A film with its surfaces parallel to the (010) planes of AgCa2Si (~8 Å thick, indexed on the ordered crystal's axes, outermost Ag replaced by Au) was studied in PBE, where its near-Fermi-level density of states (DOS, window half-width ≈ 0.2 eV) equals 0.500 states/eV per atom. Within r2SCAN, ordered In0.25Ga0.75Te (I-42m, tetragonal) (remark: doubtful: it includes the strain energy of another functional's geometry) is found to have an E_mix (ref. InTe and GaTe, both I4/mcm) of 30.81 meV atom⁻¹. The (0001) facet of Mo4Ta (R-3m, rhombohedral) (d_slab = 18.2 Å) was studied in PBEsol, where its γ_surf equals 3.27 J/m2. Within PBE+D3, Pb substituting for In in Ag3In (C2/m) (16.7% Pb) is found to have a near-Fermi-level density of states (DOS, window half-width ≈ 0.4 eV) of 0.283 states/eV per atom. A 2D form of ordered InTe0.5Se0.25S0.25 (Pm, monoclinic) (N = 2 layers) was studied in r2SCAN+SOC, where its ionization potential equals 5.52 eV. Pb substituting for Ti (site 2 of 2) in LiTi3S6 (P-3m1) (1 in 9) was studied in r2SCAN (remark: doubtful: it includes the strain energy of another functional's geometry), where its energy of substitution equals 5.11 eV. The (100) facet of ordered W0.5Mo0.5 (Cmmm, orthorhombic) (d_slab = 6.3 Å) was studied in EAM (force field), where its γ_surf equals 2.77 J/m2. A neutral Al vacancy in InAlPSb (R3m) (28-atom cell) was studied in r2SCAN, where its mean radial displacement of the defect's first coordination shell (positive outward) equals -0.309 angstrom and its largest host-atom relaxation distance equals 0.373 angstrom. Within TPSS, the (110) surface of zinc-blende HgSe (F-43m) (4.4 Å film) is found to have a calculated energy band gap of 1.22 eV. Measurements on bulk HgSe (F-43m) find a band gap of 0.0 eV (zero-gap material). The (110) facet of silver indium ditelluride (I-42d, tetragonal) (d_slab = 9.3 Å) was studied in r2SCAN, where its ionization potential equals 5.39 eV. Te substituting for S in Cd3SeS2 (Imm2) (1 in 10) was studied in r2SCAN, where its energy of substitution equals 0.68 eV. Within PBE, S substituting for N (site 4 of 6) in AlIn5N6 (P3m1, trigonal) (substituted fraction x = 1/24) (remark: doubtful) is found to have a net magnetic moment of the simulation cell (spin only) of 0.466 μB and a maximum site-projected spin moment of 0.015 μB. Within PBE, the (0001) facet of 4H-germanium (19.7 Å film with H-terminated surfaces) (remark: doubtful: it includes the strain energy of another functional's geometry) is found to have a surface energy referenced to the bulk and molecular H2 of 0.241 J/m2. Pt6Se5STe6 (P31m) was studied in PBE+D3(BJ), where its E_mix (ref. PtSTe and PtSeTe, both P-3m1) equals 1.359 meV atom⁻¹. Within PBEsol, Cd substituting for In in ordered In0.25Ga0.5Al0.25As (P-4m2, tetragonal) (substituted fraction x = 1/4) (remark: doubtful) is found to have a net magnetic moment of the simulation cell (spin only) of 0.248 μB and a maximum site-projected spin moment of 0.023 μB. Heusler Cu2InSc was studied in r2SCAN, where its unit-cell parameter a equals 6.369 angstrom. When it is measured, a = 6.362 Å (diffraction). Within MACE-MPA-0 (machine-learned potential), the neutral O interstitial in ordered Sc0.8In0.2N (C2/m, monoclinic) (30 atoms per supercell, pure elements as reference) is found to have a defect formation enthalpy ΔHf of 1.12 eV. The (11-20) facet of wurtzite mercuric telluride (d_slab = 9.2 Å) was studied in PBEsol, where its nearest-neighbor distance averaged over all atoms equals 2.764 angstrom, its distance between the top and bottom atomic planes of the slab equals 7.299 angstrom and its minimum nearest-neighbour distance equals 2.748 angstrom. Within PBE, the (001) facet of CN2Zr3 (Immm, orthorhombic) (d_slab = 19.5 Å) is found to have a work function Φ of 2.52 eV. Within PET-MAD-S 1.6 (machine-learned potential), ordered BaZr0.5Ti0.5O3 (Fm-3m, cubic) is found to have a volume of 13.7 Å³/atom. The (001) facet of GeSi5Ta3 (C2, monoclinic) (d_slab = 6.6 Å) was studied in PBE, where its γ_surf equals 2.34 J/m2. Within r2SCAN, a neutral missing Zr atom in ordered Zr0.4Ti0.6N (C2/m, monoclinic) (cell size N_atoms = 30) is found to have a mean radial displacement of the defect's first coordination shell (positive outward) of 0.050 angstrom and a largest host-atom relaxation distance of 0.168 angstrom. Within PBE, the (11-20) surface of CuInO2 (R3m) (7.0 Å film) is found to have a nearest-neighbor distance averaged over all atoms of 1.971 angstrom, a distance between the top and bottom atomic planes of the slab of 5.424 angstrom and a minimum nearest-neighbour distance of 1.827 angstrom. Within PBE, Al substituting for Si in C2SiV (P3m1, trigonal) (substituted fraction x = 1/9) is found to have an energy of substitution of 0.11 eV.